Crystal, Symmetry, observed, Method, Remark, Result
HgHCO₃, P-1, -, HSE06+D3, -, calculated direct band gap 4.77 eV; mass per unit volume 5.39 g/cm3; decomposition energy (negative if stable) -25 meV atom⁻¹
GaCoAc₂O₆, Fm-3m, -, r²SCAN+U, -, formation energy from the elements -2.79 eV per atom
anatase TiO₂, -, "bulk modulus 178 GPa (powder, high-pressure X-ray diffraction)", "PBEsol, Reuss's bound at 300 K", -, bulk modulus in the Reuss approximation at room temperature calculated with the PBEsol functional 176 GPa
PtLi₂H₂, I4/mmm, -, DFT (r2SCAN), -, mass per unit volume 7.12 g/cm3; crystal binding energy relative to isolated atoms 3.25 eV per atom; N(EF) 0.093 per eV per atom
NiSrNaGe, Cmcm, -, DFT (r2SCAN), -, spectral width of the transparent region above the lowest plasmon frequency 0.00 eV; width of the photon-energy range with indefinite permittivity 0.00 eV; chroma in the L*a*b* color space 14; lightness index L* 78; CIELAB a* -2; b* 13
NaHg2ScO4, C2/m, -, hybrid DFT (HSE06), -, calculated bandgap energy 3.53 eV
HgBe2S3, Cmc21, -, hybrid DFT (HSE06), -, calculated bandgap energy 3.39 eV
PrBr3, P63/m, -, r²SCAN+rVV10, 4f moments left out, magnetic moment per atom 0.00 μB/atom
GeCl₂, P-3m1, -, r²SCAN+D4, -, mass per unit volume 3.07 g/cm3
SnPbCl₂F₂, Pmn2₁, -, r²SCAN+rVV10, -, volume 20.4 A^3/atom
Rh₂Sb, Fm-3m, -, DFT (r2SCAN), -, calculated bandgap energy 0.00 eV
ZrTiRh, I4mm, -, r²SCAN+rVV10, -, formation energy from the elements -0.58 eV per atom